Simulation summary

formula & symmetry & system & measured & method & remark & result \\
\hline
trigonal RbHgAlF6 & P312 & - & - & r2SCAN meta-GGA & - & lowest ω_opt(Γ) (< 0 if imaginary) 35.42 cm-1 \\
tetragonal Ag2HgZrTe4 & I-42m & - & - & HSE06 hybrid DFT & - & calculated band gap 0.84 eV \\
orthorhombic Al3VO4Cl4 & Fmm2 & - & - & BEEF-vdW & - & E_form -2.30 eV per atom \\
cubic TiIrCoAl & F-43m & at 12 GPa & - & r2SCAN+rVV10 & - & V/N 12.7 Å³ per atom \\
cubic YScPd2 & Fm-3m & on the lattice of YScCu2 & - & r2SCAN meta-GGA & - & lowest ω_opt(Γ) (< 0 if imaginary) 79.16 cm-1; electron-phonon coupling constant λ 0.364; electron mean free path (EMFP) at 300 K 7.756 nm \\
WZ AlAs & - & - & AlAs (phase not stated): smallest direct gap 3.1 eV (2 K) & HSE06 hybrid DFT & - & calculated direct band gap 2.546 eV \\
CaRhCoP2 & I-4m2 & - & - & r2SCAN meta-GGA & - & lattice parameter along the a axis 3.963 angstrom; lattice constant c 9.544 angstrom; crystal density 5.845 g cm⁻³; mean nearest-neighbor separation 2.462 angstrom \\
cubic VPd3 & Pm-3m & - & - & WC & not the ground state & average DOS within approximately ±0.2 eV of the Fermi level 1.201 states/eV per atom; Fermi velocity averaged over the Fermi surface 2.189 10⁵ m/s; spin polarisation in the vicinity of the Fermi level 88.19 %; largest local spin magnetic moment μ_spin 1.306 μ_B \\
tetragonal Sr2MgBN3 & P4/mmm & - & - & vdW-DF3-opt2 & - & V/N 15.7 Å³ per atom \\
orthorhombic Y2GeO5 & Cmc21 & - & - & r2SCAN meta-GGA & doubtful & reciprocal of the direction-averaged inverse hole effective mass 1.699 mₑ \\
rhombohedral Ta2BeNb3 & R-3m & - & - & DFT (PBEsol) & - & V/N 16.5 Å³ per atom \\
monoclinic AuSbO4 & C2/c & - & - & DFT (PBEsol) & - & bulk modulus 38 GPa \\
cubic Ta & Im-3m & - & - & HISS+SOC & - & average DOS within approximately ±0.2 eV of the Fermi level 1.019 states/eV per atom; Fermi velocity averaged over the Fermi surface 6.932 10⁵ m/s \\
orthorhombic Hf2WN & Immm & - & - & SevenNet-l3i5 (machine-learned potential) & - & bulk modulus 171 GPa \\
trigonal Sn3TiS7Te & P3m1 & - & - & r2SCAN+D3(BJ) & - & average DOS within approximately ±0.4 eV of the Fermi level 0.177 states/eV per atom; isotropic shear modulus μ (Hill approximation) 22.12 GPa; Hill Young's modulus EH 54.88 GPa; elastic stiffness c11 128.1 GPa; elastic stiffness c12 34.79 GPa; elastic stiffness c13 10.73 GPa \\
trigonal Ta2Ru & P-3m1 & - & - & WC & doubtful: it includes the strain energy of another functional's geometry & energy relative to the I4/mmm phase -7.76 meV/atom \\
orthorhombic Pb3Si & Pmma & - & - & BLYP & - & Debye temperature ΘD from the average sound velocity 124.5 K \\
tetragonal Pt4S3O & I-42m & - & - & rSCAN & - & calculated band gap 0.38 eV \\
rock-salt ZnO & Fm-3m & +1.5% uniaxial strain along [001] & unstrained ZnO (P63mc): volume 11.80 Å³/atom (diffraction) & rigid-ion Morse (force field) & - & V/N 9.1 Å³ per atom \\
orthorhombic ordered Hg0.5Zn0.5S & Pna21 & +2% biaxial strain in the (001) plane, other dimensions held & - & HLE16 & - & calculated direct band gap 1.823 eV \\
Rb2H2S & C2/c & - & - & B1WC & - & calculated band gap 4.33 eV \\
monoclinic InNbO4 & P2/c & +3% shear strain between [100] and [010] & - & HSE06 hybrid DFT & - & calculated band gap 4.87 eV \\
tetragonal BeSnGe2P4 & I-4 & - & - & DFT (PBEsol) & without LO-TO splitting & maximum zone-center phonon frequency (no LO-TO splitting) 537 cm-1 \\
orthorhombic VWO5 & Amm2 & - & - & r2SCAN meta-GGA & - & magnetic moment per atom 0.13 Bohr magnetons per atom \\